Simulation summary

Formula, Symmetry, System, Functional, Remark, Volume per atom [Å^3/atom], experiment
AgCuSn, F-43m, -, revPBE, -, 20.7, -
Cd2 S1 Se1, #115, "biaxial ε∥ = -1.6%, (001) plane", revTPSS, -, 27.1, -
Pt1 Rb2 Si2, #164, -, DFT (r2SCAN), -, 40.8, -
BaS3, P-421m, -3% biaxial strain in the (110) plane, PET-OMat-S (machine-learned potential), -, 24.6, unstrained BaS3 (P21212): volume 24.16 Å³/atom (diffraction)
In2BPAs2, I-4m2, -, DFT (PBEsol), -, 21.9, -
galena (PbS), Fm-3m, -, vdW-DF-cx, -, 26.5, volume 26.15 Å³/atom (diffraction)
zinc-blende BP, F-43m, +1.5% biaxial strain in the (001) plane, DFT (r2SCAN), -, 11.9, unstrained BP (F-43m): volume 11.68 Å³/atom (diffraction)
vacancy-ordered double perovskite rubidium chloroplatinate, #225, -, DFT (r2SCAN), -, 27.5, volume 26.82 Å³/atom (diffraction)
rock-salt ScP, Fm-3m, -, rev-vdW-DF2, -, 18.6, volume 18.74 Å³/atom (diffraction)
Al2 As2 Ga1 Sb1, #119, -, DFT (r2SCAN), -, 25.0, -
B3 aluminum monophosphide, -, "biaxial ε∥ = +1.6%, (110) plane", r2SCAN+D3(BJ), -, 20.8, -
L11 PtCu, R-3m, at 20 GPa, MACE-MPA-0 (machine-learned potential), -, 12.9, -
rock-salt PbSe, Fm-3m, -, DFT (PBE), -, 30.0, volume 28.71 Å³/atom (diffraction)
alpha-germanium(II) telluride, #160, at a pressure of 1.5 GPa, DFT (r2SCAN), -, 26.5, GeTe (Fm-3m) at ambient pressure: volume 26.81 Å³/atom (diffraction)
D022 niobium trialuminide, -, -, DFT (PBEsol), -, 15.7, -
Ge1 Hf2, #140, -, DFT (LDA), -, 18.3, -
Al1 As1 In1 P1, #25, "biaxial ε∥ = -1.5%, (001) plane", PET-OMAD-S (machine-learned potential), -, 23.7, -
zinc-blende ZnSe, F-43m, -, AM05, -, 23.1, volume 22.76 Å³/atom (diffraction)
hexagonal lanthanum sesquioxide, -, -, PET-OMAD-S (machine-learned potential), doubtful: it relaxed to a cell whose proportions differ from the given one's by over 8%, 15.8, La2O3 (Ia-3): volume 18.62 Å³/atom (diffraction)
sodium antimony hexafluoride, #225, at a pressure of 2.5 GPa, DFT (PBEsol), -, 17.0, NaSbF6 (Fm-3m) at ambient pressure: volume 17.13 Å³/atom (diffraction)
Mg1 O3 Zn2, #119, +1.5% [001] uniaxial strain, DFT (PBEsol), -, 11.8, -
low quartz (silicon(IV) oxide), -, "biaxial ε∥ = +1%, (0001) plane", Tersoff (force field), -, 13.9, unstrained SiO2 (P3121): volume 12.56 Å³/atom (diffraction)
Al2 Ga1 N4 Sc1, #111, "biaxial ε∥ = +3.6%, (001) plane", DFT (PBEsol), -, 11.8, -
Au1 Be1, #221, -, DFT (PBE), -, 13.0, Au1 Be1 (P213): volume 12.71 Å³/atom (diffraction)
Ta2Si, I4/mcm, +2% biaxial strain in the (110) plane, DFT (PBE), -, 16.7, -
cubic boron monoarsenide, -, "biaxial ε∥ = +3%, (001) plane", DFT (PBEsol), -, 14.2, unstrained BAs (F-43m): volume 13.63 Å³/atom (diffraction)
B19 MoIr, -, -, PET-OMAD-S (machine-learned potential), -, 14.5, volume 14.64 Å³/atom (diffraction)
Mg2Cd, Fm-3m, -, PET-MAD-S 1.6 (machine-learned potential), -, 25.4, -
Ag1 Al3 Cu1, #156, -, SevenNet-0 (machine-learned potential), -, 16.6, -
SrB6, Pm-3m, -, DFT (PBEsol), -, 10.4, -
Br3 I1 Na4, #221, -, PET-OMAD-S (machine-learned potential), -, 28.0, -
Ge1 Si3, #156, -, PET-OMat-S (machine-learned potential), -, 21.1, -